DFT results

PBEsol run on β-pyrochlore RbOs₂O₆ finished: length of lattice vector a = 10.107 angstrom; vs lab value: a = 10.108 Å (2 K, diffraction)
optB86b-vdW run on BaCuSeF (P4/nmm, tetragonal) finished: length of lattice vector a = 4.220 angstrom, cell parameter along the c axis = 9.058 angstrom; vs lab value: a = 4.239, c = 9.122 Å
r2SCAN run on CdI2-type TiTe₂ finished: length of lattice vector a = 3.819 angstrom, cell parameter along the c axis = 7.022 angstrom; vs lab value: a = 3.764 Å (CdI2 type, X-ray diffraction)
r2SCAN run on zircon TbVO₄ finished: length of lattice vector a = 7.157 angstrom, cell parameter along the c axis = 6.291 angstrom; vs lab value: a = 7.166, c = 6.317 Å (zircon, powder x-ray diffraction)